| Formula | Symmetry | Case | observed | Method | Computed electronic band gap [eV] |
|---|---|---|---|---|---|
| magnesium zinc oxide (MgZnO2) | P3m1, No. 156 | - | MgZnO2 (alloy, P63mc): band gap = 4.5 eV (film) | HSE06 hybrid DFT | 3.36 |
| beta-GaSe | - | at 1.5 gigapascals | GaSe (P63/mmc) at ambient pressure: band gap = 2.0 eV | GW (G0W0 from PBE) | 1.65 |
| W2SeTe3 | P3m1, No. 156 | - | - | rev-vdW-DF2 | 0.72 |
| ZrHf3O8 | C222 | - | - | HSE06@PBE | 6.17 |